Computed values

Formula  Space group  System  Theory  Volume [Å³ per atom]  experiment
rock-salt SnTe  Fm-3m  (001)-plane biaxial strain: -2%  MACE-MPA-0 (machine-learned potential)  32  unstrained SnTe (Fm-3m): volume 31.55 Å³/atom (diffraction)
MgHgZn2O4  P3m1  -  DFT (LDA)  12  -